Simulation summary

With PET-OMAD-S (machine-learned potential), we obtain for trigonal carborundum [P-3m1] (remark: without LO-TO splitting) an ω_max(Γ) of 971 cm-1. Experiment gives SiC (3-layer polytype, F-43m) a highest zone-centre phonon of 795 cm⁻¹ (Raman).
Calculations on triclinic Pd3MoTe2Se6 [P1] with PET-OMAD-S (machine-learned potential) (remark: without LO-TO splitting) yield an ω_max(Γ) of 286 cm-1.
Calculations on hexagonal Fe7Mo [P-6m2] with DFT-PBEsol (remark: without LO-TO splitting) yield an ω_max(Γ) of 311 cm-1.
With PET-OMAD-S (machine-learned potential), we obtain for tetragonal Sn4GeTe5 [I4/mmm] (remark: without LO-TO splitting) an ω_max(Γ) of 118 cm-1.
With PET-OMat-S (machine-learned potential), we obtain for rhombohedral Zn3HgPb3S7 [R3m] (remark: without LO-TO splitting) an ω_max(Γ) of 299 cm-1.
Calculations on monoclinic Sc6Te2S [C2/m] with PET-OMat-S (machine-learned potential) (remark: without LO-TO splitting) yield an ω_max(Γ) of 366 cm-1.
With DFT-PBEsol, we obtain for cubic Ir5Ti [F-43m] (remark: without LO-TO splitting) an ω_max(Γ) of 310 cm-1.
With rVV10, we obtain for monoclinic C3H6CrN2O6 [P2_1/m] (remark: without LO-TO splitting) an ω_max(Γ) of 3486 cm-1.
Calculations on Nb2CoAl3 [Cmmm] with MACE-MPA-0 (machine-learned potential) (remark: without LO-TO splitting) yield an ω_max(Γ) of 347 cm-1.
With HSE06+D3(BJ), we obtain for triclinic C18H10Cl2 [P-1] (remark: without LO-TO splitting) an ω_max(Γ) of 3236 cm-1.
Calculations on cubic barium zirconium oxide [Pm-3m] with DFT-PBEsol (remark: without LO-TO splitting) yield an ω_max(Γ) of 502 cm-1. Experiment gives it a highest zone-centre phonon of 516 cm⁻¹ (cubic perovskite, single crystal, infrared reflectivity with Kramers-Kronig analysis).
With DFT-PBEsol, we obtain for cubic potassium hexachlorotellurate(IV) [Fm-3m] (remark: without LO-TO splitting) an ω_max(Γ) of 294 cm-1. Experiment gives K2TeCl6 (phase not stated) a highest zone-centre phonon of 301 cm⁻¹ (Raman-active A1g Te-Cl stretch, IR and Raman).
With DFT-PBEsol, we obtain for cubic lead zirconate titanate 50/50 [Fm-3m] (remark: without LO-TO splitting) an ω_max(Γ) of 822 cm-1.
With DFT-r2SCAN, we obtain for U2CoC2 [I4/mmm] (remark: without LO-TO splitting) an ω_max(Γ) of 680 cm-1.
With DFT-HSE06, we obtain for NiMo5 [Cmmm] (remark: without LO-TO splitting) an ω_max(Γ) of 252 cm-1.
With DFT-PBEsol, we obtain for Y5BSe4 [I4/m] (remark: without LO-TO splitting) an ω_max(Γ) of 447 cm-1.
With rev-vdW-DF2, we obtain for tetragonal magnesium metagermanate [P4mm] (remark: without LO-TO splitting) an ω_max(Γ) of 741 cm-1. Experiment gives MgGeO3 (R-3) a highest zone-centre phonon of 722 cm⁻¹ (powder, Raman and infrared spectroscopy).
Calculations on Hf4VS8Te2 [P3m1] with r2SCAN+rVV10 (remark: without LO-TO splitting) yield an ω_max(Γ) of 333 cm-1.
With PET-OMat-S (machine-learned potential), we obtain for tetragonal NiSrGe3 [I4mm] (remark: without LO-TO splitting) an ω_max(Γ) of 224 cm-1.
With rVV10, we obtain for C12H14N4O6Zn [P-1] (remark: without LO-TO splitting) an ω_max(Γ) of 3271 cm-1.
With DFT-PBEsol, we obtain for monoclinic Al3BNP3 [Cm] (remark: without LO-TO splitting) an ω_max(Γ) of 724 cm-1.
Calculations on Mo2Zr Laves phase with MACE-MPA-0 (machine-learned potential) (remark: without LO-TO splitting) yield an ω_max(Γ) of 209 cm-1.
With MACE-MPA-0 (machine-learned potential), we obtain for monoclinic Zn2Ni4Y3 [C2/m] (remark: without LO-TO splitting) an ω_max(Γ) of 187 cm-1.
Calculations on orthorhombic FePt2Co2 [Imm2] with EAM (force field) (remark: without LO-TO splitting) yield an ω_max(Γ) of 263 cm-1.